Simulation summary

## rhombohedral Ti2CoCuAl4 (R-3m), -0.5% isotropic strain within the (11-20) plane
r²SCAN results
DOS within ~0.2 eV of E_F: 0.740 states/eV per atom
strain-induced change in total energy: 0.272 meV per atom
average in-plane stress (tensile positive): -0.661 GPa

## monoclinic Al4Ta3NbO16 (C2)
LDA results
computed smallest direct gap: 3.189 eV

## cubic Ba2WGaO6 (Fm-3m)
GGA-PBEsol results
K_0: 173 GPa

## tetragonal UCd (P4/mmm)
GGA-PBEsol results
atomic volume: 20.3 Å^3/atom

## tetragonal Mn2SnSe4 (I-42m), at the lattice parameters of Mn2GeSe4
LDA results
net magnetization: 0.00 Bohr magnetons per atom

## orthorhombic WCo6Al5 (Cmmm), AFM stacking of FM (001) layers
GGA-PBEsol results
atomic volume: 11.7 Å^3/atom

## orthorhombic PbSn2HgTe4 (Imma), Imma site ordering, fraction of unlike pairs = 62%
PET-OMat-S (machine-learned potential) results
atomic volume: 32.6 Å^3/atom

## monoclinic In2B2PAs3 (Cm), +1.5% biaxial strain parallel to (010), zero out-of-plane strain
HSE results
computed smallest direct gap: 0.443 eV

## MgIr2Al2 (Pmmn)
r²SCAN results
DOS within ~0.2 eV of E_F: 0.272 states/eV per atom

## K2NiF4-type Ba2ZrO4, ε_[001] = +1%, uniaxial
r²SCAN results
atomic volume: 17.0 Å^3/atom
experiment: unstrained Ba2ZrO4 (I4/mmm): volume 17.16 Å³/atom (diffraction)

## rhombohedral Co4Fe (R-3m)
r²SCAN results
ΔH_f: -0.02 eV per atom

## rhombohedral V2MoSi5C8 (R3m)
PET-OMAD-S (machine-learned potential) results
G_VRH: 99.21 GPa
Young's modulus (Voigt–Reuss–Hill average): 257.0 GPa
elastic constant C11: 368.5 GPa
elastic constant C12: 127.3 GPa
elastic constant C13: 116.2 GPa
elastic constant C33: 428.8 GPa

## hexagonal Mg3RuPd2Pb3 (P-62m)
PET-OMAD-S (machine-learned potential) results
atomic volume: 19.4 Å^3/atom

## orthorhombic Ta2Mn2FeAl (Cmcm)
HISS results
computed band gap: 0.00 eV

## tetragonal SiS2 (I4/mcm)
PBEsol+D3(BJ)+SOC results
hole conductivity effective mass (directional harmonic mean): 2.136 m0

## orthorhombic Cs2Li2NiPdSe4 (Pmm2)
BLYP results
computed smallest direct gap: 0.647 eV

## tetragonal ZrNiAuSi2 (I-4m2), at the lattice parameters of ZrNiCuSi2
SevenNet-0 (machine-learned potential) results
elastic constant C11: 285.2 GPa
elastic constant C12: 286.3 GPa
elastic constant C13: 250.4 GPa
elastic constant C33: 359.2 GPa
elastic constant C44: 52.31 GPa

## tetragonal Cr4NbGa3 (I4/mmm)
r²SCAN results
computed band gap: 0.00 eV

## monoclinic Ta4NbFe (C2/m)
rMS-RPBEl results
net magnetization: 0.06 Bohr magnetons per atom

## orthorhombic LuCoAl4 (Cmcm)
WC results
DOS within ~0.4 eV of E_F: 0.380 states/eV per atom

## YScO3 (Pnma)
HSE results
computed smallest direct gap: 6.308 eV
median energy of optical excitations: 10.26 eV

## tetragonal W2B (I4/mcm), pressurized to 9 GPa
GGA-PBEsol results
DOS within ~0.2 eV of E_F: 0.565 states/eV per atom

## orthorhombic Hf4CoNi3Si4 (Pmm2), at the lattice parameters of V4CoNi3Si4
GGA-PBEsol results
DOS within ~0.4 eV of E_F: 0.465 states/eV per atom

## monoclinic MnPt2Ni4 (C2/m)
GGA-PBEsol results
atomic volume: 12.2 Å^3/atom

## orthorhombic C6H10N2O4 (Ibam), pressurized to 6 GPa
HSE06+D3 results
first-shell O bond distance (max.): 1.262 angstrom
volumetric change: -13.94 %

## Ir4Ni5 (I4/mmm)
PET-OMat-S (machine-learned potential) results
softest optical mode frequency at q = 0 (negative if unstable): -107.9 1/cm

## orthorhombic SnSi5C2 (Pmm2), +5.4% [010]/[100] shear strain
vdW-DF-cx results
DOS within ~0.2 eV of E_F: 0.293 states/eV per atom
strain-induced change in total energy: 7.849 meV per atom
τ_shear: 3.093 GPa

## trigonal In5AlN3As3 (P3m1)
SevenNet-0 (machine-learned potential) results
remark: without LO-TO splitting
highest optical phonon frequency at Γ: 473 1/cm

## tetragonal NiPt5Cu4 (P4/mmm)
GGA-PBEsol results
net magnetization: 0.15 Bohr magnetons per atom

## Be4ZnTe5 (I-4m2)
PET-OMat-S+D3(BJ) (machine-learned potential) results
atomic volume: 23.0 Å^3/atom

## rhombohedral W7Co6 (R-3m), -1.2% isotropic strain within the (10-10) plane
HSE results
computed band gap: 0.00 eV

## monoclinic InHfTi2N4 (P2/m)
GGA-PBEsol results
ΔH_f: -1.24 eV per atom